Computed values

| Compound | Symmetry | System | experimental value | Method | Remark | Result |
|---|---|---|---|---|---|---|
| Sn2Ge2SeTe3 | Pm | +1% biaxial strain in the (001) plane | - | GW (G₀W₀@PBE) | - | calculated lowest direct bandgap 0.800 eV |
| NbSSe | R3m | - | - | MACE-MPA-0 (machine-learned potential) | doubtful: it includes the strain energy of another functional's geometry | heat of formation -0.94 eV/atom |
| BiCuSeO | P4/nmm | under 10 GPa pressure | - | r2SCAN | - | volume strain εV -8.929 % |
| VW | Pm-3m | - | - | PBEsol | - | electronic density of states near the Fermi level (within about 0.4 eV) 0.770 states/eV per atom |
| PtNiSi3 | P3m1 | - | - | LDA | doubtful: it includes the strain energy of another functional's geometry | heat of formation -0.32 eV/atom |
| PtNi3Ge4 | Pm | +1.5% biaxial strain in the (001) plane | - | PET-OMat-S (machine-learned potential) | - | atomic volume 14.7 Å^3/atom |
| EuSnN₂ | P3m1 | - | - | PBEsol | doubtful | electronic density of states near the Fermi level (within about 0.2 eV) 1.057 states/eV per atom; electron spin polarization in an energy window around EF 88.43 % |
| Hf₃SnO₈ | P-4m2 | - | - | PBE | - | atomic volume 11.5 Å^3/atom |
| ScNbP2I2 | P2/m | - | - | PBE+D3(BJ) | - | atomic volume 24.1 Å^3/atom |
| Ti₂GeO₆ | C222 | ε_[100] = +2.4%, uniaxial | - | HSEsol | - | calculated lowest direct bandgap 5.386 eV |
| In₃Ag₅O₄ | C2/m | - | - | SevenNet-0 (machine-learned potential) | - | lowest zone-center optical phonon frequency (negative if imaginary) -88.19 cm⁻¹ |
| PbCdSe2 | P3m1 | - | - | LDA | - | atomic volume 31.7 Å^3/atom |
| rutile germania | P4₂/mnm | - | shear modulus = 150 GPa (tetragonal), Young's modulus = 378 GPa (tetragonal), C11 = 337.2 GPa (single crystal, ultrasonics), C12 = 188.2 GPa (single crystal, ultrasonics), C13 = 187.4 GPa (single crystal, ultrasonics), C33 = 599.4 GPa (rutile structure, 298 K) | rigid-ion Morse (force field) | - | G_Hill 164.2 GPa; Hill-averaged Young's modulus 412.5 GPa; elastic constant C11 435.2 GPa; elastic constant C12 184.0 GPa; elastic constant C13 184.4 GPa; elastic constant C33 576.9 GPa |
| BaCaTi₂O₆ | Fm-3m | (111) biaxial strain, ε = -1.5% | - | r²SCAN+SOC | - | atomic volume 11.9 Å^3/atom |
| Bi5SbSe4Te5 | Cm | - | - | LDA | - | lattice constant a 21.97 Å; lattice parameter b 4.233 Å; unit cell dimension c 10.84 Å; density 7.799 g/cm³; average distance from each atom to its closest neighbor 2.938 Å; angle β between the conventional lattice vectors a and c 116.4 degrees |
| 2H-WSe2 | P63/mmc | -3.6% uniaxial strain along [0001], other dimensions held | - | PBE+D3(BJ) | - | average distance from each atom to its closest neighbor 2.530 Å; smallest first-neighbour distance of selenium 2.530 Å; longest Se bond length in the first coordination shell 2.530 Å |
| Mg₂Cd₂Se₃Te | Cm | (001) biaxial strain, ε = +2.4% | - | LAK | - | strain-induced change in total energy 5.953 meV atom⁻¹; mean in-plane stress (negative in compression) 1.354 GPa |
| ZrTi2CrC4 | C2/m | - | - | PBEsol | - | heat of formation -0.57 eV/atom |
| Gd₄CuSn₈ | Pmm2 | - | - | PBE+U | - | atomic volume 26.1 Å^3/atom |
| BaZrAg₂Sb₄ | P4mm | - | - | LDA | - | lattice constant a 4.260 Å; unit cell dimension c 10.91 Å; density 7.814 g/cm³; average distance from each atom to its closest neighbor 2.941 Å |
| Hf₂TiS₆ | C2/m | +2% biaxial strain parallel to (001), zero out-of-plane strain | - | LAK | - | directional harmonic mean hole mass ⟨1/mh*⟩⁻¹ 0.781 mₑ |
| LiCrCO₄ | Pnma | - | - | PBE+U | - | net magnetic moment μ 0.43 Bohr magnetons per atom |
| CrCoBr₄ | Cmmm | - | - | SevenNet-l3i5 (machine-learned potential) | - | lowest zone-center optical phonon frequency (negative if imaginary) 21.80 cm⁻¹ |
| ZrTaCSi | R3m | - | - | MACE-MPA-0 (machine-learned potential) | - | heat of formation -0.57 eV/atom |